Simulation summary

1. Ni [Fm-3m], -1.5% uniaxial strain along [110]: PBE density of electronic states g(E) within roughly 0.2 eV on either side of the Fermi level 1.666 states/eV per atom, average electron speed at the Fermi level 2.873 10⁵ m/s, spin polarisation in the vicinity of the Fermi level -79.51 %, highest spin magnetic moment among all atomic sites 0.672 μB, E(ε) − E(0) 2.648 meV/atom, uniaxial stress σ (positive in tension) -5.155 GPa [experiment: unstrained Ni (fcc, Fm-3m): ordered moment = 0.6 μB (for Ni, 0 K, neutron diffraction)]
2. ordered Mg0.5Zn0.5O [P3m1, no. 156], uniaxially strained by +0.75% along [0001]: rigid-ion Morse (force field) E(ε) − E(0) 0.164 meV/atom, uniaxial stress σ (positive in tension) 0.587 GPa
3. ditantalum pentoxide [Cmmm, no. 65], (001) in-plane biaxial strain of +1.5%: WC calculated direct band gap 2.762 eV [experiment: unstrained Ta2O5 (Amm2): band gap = 4.0 eV (powder, diffuse reflectance)]
4. Hf7CN6 [R-3m, no. 166]: PET-OMat-S (machine-learned potential) Hill shear modulus 144.1 GPa, VRH-averaged elastic modulus E 362.7 GPa, elastic stiffness coefficient c11 435.4 GPa, elastic stiffness coefficient c12 147.0 GPa, elastic stiffness coefficient c13 171.3 GPa, elastic stiffness coefficient c33 406.0 GPa
5. dilithium carbonate [C2/c, no. 15]: PBE (remark: doubtful) hole effective mass (harmonic mean over directions) 2.456 m_0
6. AlBaAsO3F2 [P-62c, no. 190]: HSE06@PBE calculated direct band gap 3.725 eV
7. Sr3GeSe4 [Pm-3m]: PBEsol Hill shear modulus 28.37 GPa, VRH-averaged elastic modulus E 71.14 GPa, elastic stiffness coefficient c11 115.3 GPa, elastic stiffness coefficient c12 14.64 GPa, elastic stiffness coefficient c44 18.95 GPa
8. BaCuSnO4 [I4mm], at 5 GPa: PBEsol unit-cell edge length a 3.783 Å, cell parameter along the c axis 12.80 Å, density 6.954 g/cc, average nearest-neighbour interatomic distance 2.086 Å, distance from oxygen to the closest atom in its first coordination shell 1.892 Å, distance from oxygen to the furthest atom in its first coordination sphere 2.120 Å
9. Al4GaInN6 [P3m1, no. 156]: LDA (remark: doubtful: it includes the strain energy of another functional's geometry) ΔE_f -1.29 eV/atom
10. FeCl2 [P42/mnm], -2.4% biaxial strain in the (001) plane: PBE (remark: not the ground state; doubtful) density of electronic states g(E) within roughly 0.2 eV on either side of the Fermi level 1.216 states/eV per atom, E(ε) − E(0) 4.233 meV/atom
11. ordered Cd0.5Zn0.5S [P3m1, no. 156]: HSE06@PBE calculated band gap 2.44 eV
12. epsilon-niobium(III) nitride [P63/mmc, no. 194], initialized in the P63/mmc phase: PBEsol volume 10.7 Å^3/atom [experiment: NbN (Fm-3m): volume = 10.57 Å³/atom (diffraction)]
13. filled skutterudite Fe4LaP12: PBE (remark: doubtful: it includes the strain energy of another functional's geometry) ΔE_f -0.58 eV/atom
14. Ga2InPAs2 [P3m1, no. 156], uniaxially strained by +1% along [11-20]: GFN1-xTB (tight binding) minimum optical phonon frequency ω_min at the Γ point (imaginary modes negative) 31.54 1/cm
15. Cu10ScSr [P6/mmm, no. 191]: SevenNet-0 (machine-learned potential) elastic stiffness coefficient c44 31.97 GPa
16. 3R-gallium monoselenide: r2SCAN+D4 volume 24.8 Å^3/atom [experiment: GaSe (P63/mmc): volume = 24.13 Å³/atom (diffraction)]
17. CuSnPF [P4/mmm, no. 123]: PBEsol elastic stiffness coefficient c33 322.3 GPa, elastic stiffness coefficient c44 19.32 GPa, Poisson's ratio (Hill) 0.297, longitudinal sound velocity v_l (polycrystalline) 4.795 km s⁻¹, shear sound speed (polycrystalline) 2.575 km s⁻¹, Debye temperature (elastic) 333.5 K
18. TiPbBa2O6 [Pmm2, no. 25], uniaxially strained by -1.2% along [100]: PET-OMAD-S (machine-learned potential) E(ε) − E(0) 1.345 meV/atom, uniaxial stress σ (positive in tension) -2.547 GPa
19. Ba2SbNbO6 [P4/mmm]: MACE-MPA-0 (machine-learned potential) bulk modulus B 105 GPa
20. LiIrGa2 [Fm-3m]: PBE density of electronic states g(E) within roughly 0.2 eV on either side of the Fermi level 0.411 states/eV per atom, average electron speed at the Fermi level 7.785 10⁵ m/s
21. Bi2Sb4Te9 [P-3m1, no. 164], (0001) in-plane biaxial strain of -3%: PBE+D3 calculated direct band gap 0.412 eV
22. chromite (FeCr2O4), +2% [110] uniaxial strain, lateral dimensions fixed: PET-OMat-S (machine-learned potential) E(ε) − E(0) 3.751 meV/atom, uniaxial stress σ (positive in tension) 5.061 GPa
23. ZrMoS4 [Cmmm, no. 65]: r²SCAN unit-cell edge length a 8.497 Å, b-axis lattice constant 8.583 Å, cell parameter along the c axis 3.455 Å, density 4.157 g/cc, average nearest-neighbour interatomic distance 2.431 Å, distance from molybdenum to the closest atom in its first coordination shell 2.396 Å
24. Mo2TaC3 [P-6m2, no. 187], uniaxially strained by -0.8% along [0001]: PBE density of electronic states g(E) within roughly 0.4 eV on either side of the Fermi level 0.400 states/eV per atom, E(ε) − E(0) 1.624 meV/atom, uniaxial stress σ (positive in tension) -6.098 GPa
25. rock-salt lithium bromide: vdW-DF2 ΔE_f -1.93 eV/atom [experiment: formation enthalpy = -83.9 kcal/mol (NaCl type, 298 K)]
26. AlB3N4 [Imm2, no. 44]: r2SCAN+D3(BJ) CBM effective mass 0.70 m_0
27. HfZr4C2N3 [I4/mmm, no. 139]: r²SCAN ΔE_f -1.67 eV/atom
28. WSiGe2 [P-4m2, no. 115]: PBEsol basal-plane resistivity scaling figure of merit (ρ_0λ) 11.60 10⁻¹⁶ Ω m², product of resistivity and electron mean free path along the c direction 13.41 10⁻¹⁶ Ω m²
29. Mn2PBr [Cm, no. 8], uniaxially strained by -1% along [100]: r²SCAN density of electronic states g(E) within roughly 0.4 eV on either side of the Fermi level 0.198 states/eV per atom, highest spin magnetic moment among all atomic sites 3.971 μB
30. lanthanum lutetium oxide [P3m1, no. 156], (0001) in-plane biaxial strain of +1%: PET-OMat-S (machine-learned potential) volume 14.8 Å^3/atom
31. HfNiSi [F-43m]: PBE Poisson's ratio (Hill) 0.262, longitudinal sound velocity v_l (polycrystalline) 5.457 km s⁻¹, shear sound speed (polycrystalline) 3.100 km s⁻¹, Debye temperature (elastic) 406.2 K
32. ZnSn2CaSe4 [P4mm, no. 99], at 2 GPa: r2SCAN+rVV10 density of electronic states g(E) within roughly 0.2 eV on either side of the Fermi level 0.194 states/eV per atom